Calculated properties

Hf3W2N5 [#166] by GGA-PBEsol => V/N 10.7 Å³/atom
PbCuSe2 [P4/mmm] by MACE-MPA-0 (machine-learned potential) => V/N 23.7 Å³/atom
Ta2Nb2AsP3 [#8] by GGA-PBEsol => V/N 15.9 Å³/atom
TaNb3P4 [C2], -1% uniaxial strain along [100] by LDA => V/N 15.2 Å³/atom
rock salt TiN [#225], ε_[001] = -0.5%, uniaxial by r²SCAN => V/N 9.5 Å³/atom; vs experiment: unstrained TiN (Fm-3m): volume 9.49 Å³/atom (diffraction)
Be2MnScSi2 [#164], at 4 GPa by GGA-PBEsol => V/N 11.6 Å³/atom
BiScSTe2 [R3m] by MACE-MPA-0+D3(BJ) (machine-learned potential) => V/N 27.6 Å³/atom
Mg3ZnS4 [C2/m], -2.4% biaxial strain in the (010) plane by GGA-PBEsol => V/N 16.4 Å³/atom
NbSiBi [#129] by GGA-PBEsol => V/N 19.1 Å³/atom
WCrO6 [Cmm2] by PET-OMat-S (machine-learned potential) => V/N 13.6 Å³/atom
wurtzite GaP [P63mc] by GGA-PBE => V/N 20.8 Å³/atom; vs experiment: GaP (F-43m): volume 20.24 Å³/atom (diffraction)
Sn2SiC [#160], at 6 GPa by rVV10 => V/N 19.5 Å³/atom